Simulation summary

monoclinic SrLaH5 in Cc, no. 9, element: H, temperature: 600, vacancies: 2 by PET-MAD, by classical dynamics -> log10 of H's tracer diffusion coefficient (or its upper limit) at 600 K with 2% of its sites empty, in dynamics under a universal potential -5.33 cm²/s, log10 of H's ionic conductivity (or its upper limit) at 600 K with 2% of its sites empty, in dynamics under a universal potential 0.02 S/cm, activation energy of H's diffusion with 2% of its sites empty, in dynamics under a universal potential 0.27 eV
cubic CaPt in Pm-3m, no. 221, (211) surface by r2SCAN -> work function 3.15 eV
Au3NbTe4 in P-43m by HSE06 -> calculated least direct gap 1.76 eV
4H-SiC:Ga ([Ga] = 10^17.4 cm⁻³, growth temperature 1525 °C, anion share 1) by our DFT code (r2SCAN) -> log10 of the holes per cm³ 16.87, supersaturation -0.962 eV
cubic Li3AgTe2 in Ia-3, no. 206 by HSE06 -> calculated least direct gap 2.64 eV
LiPt in Pm-3m by PBE -> magnetic moment 0.00 μB per atom
HO–Si(O)(O)–Si–CH3 surface dimer under −1% strain by PBE -> strain and crowding energy 0.61 eV per dimer, ionisation energy 4.14 eV
tetragonal NaLi2BaH5 in P4/mmm, no. 123 by r2SCAN -> calculated least direct gap 3.74 eV
Ca2Pt in Pnnm by PBE -> density 4.79 g/cm³, energy above competing phases 77 meV/atom, cohesive energy 3.81 eV/atom, states at Fermi level 0.26 per eV per atom
type-A CoSi2/Si interface with 1/3 ML of P in plane 1 and a doping concentration of 2.5 × 10²⁰ cm⁻³ by PBE -> work of separation 2.20 J/m²
orthorhombic PbThSe3 in Pnma, no. 62 by r2SCAN+rVV10 -> formation energy -1.44 eV per atom
monoclinic La2Fe2Si2C in C2/m, no. 12 by r2SCAN -> magnetic moment 0.00 μB per atom
As- and Cl-doped CdTe (N_As = 10^19.2 cm⁻³, N_Cl = 10^18.8 cm⁻³, T_growth = 1000 °C, anion share = 0.3) by HSE (33% exact exchange) defect energies in mass action -> log10 of the holes per cm³ 18.27, log10 of the solubility per cm³ 19.34, supersaturation -0.0745 eV
CuBS2 in I-42d by r2SCAN+rVV10 -> magnetic moment 0.00 μB per atom
In2O3: In2O3 with 1 N, 2 O and 1 H added, structure 66b48b by our DFT code (PBEsol) -> energy from the start -0.16 eV
tetragonal ThRh2B2C in I4/mmm, no. 139 by r2SCAN -> formation energy -0.74 eV per atom
α-sodium metavanadate by HSE06 -> calculated least direct gap 4.90 eV; vs experiment: band gap = 3.1 eV (powder, 295 K, diffuse reflectance)
tetragonal La2AuO2 in I4/mmm, no. 139, (001) surface by r2SCAN+rVV10 -> work function 3.51 eV
monoclinic Hf2Ti2MoSn3 in C2/m, no. 12 by r2SCAN (remark: the magnetic order is undecided) -> magnetic moment 0.07 μB per atom
triclinic zinc thioaluminate in P1, no. 1 by r2SCAN -> magnetic moment 0.00 μB per atom
GaAs, doped with 10^18.45 cm⁻³ Zn, grown at 900 °C with anion share 0.4 by VASP (PBEsol with hybrid band edges) -> log10 of the holes per cm³ 18.45, log10 of the compensating charge per cm³ 14.63, supersaturation -0.709 eV
tetragonal lead diselenide in I4/mcm, no. 140 by r2SCAN+rVV10 -> formation energy -0.42 eV per atom
cubic CaBe15S16 in I-43m, no. 217 by r2SCAN -> density 2.34 g/cm³, energy above competing phases 81 meV/atom
orthorhombic silver thiophosphate in Pmn21, no. 31 by r2SCAN -> magnetic moment 0.00 μB per atom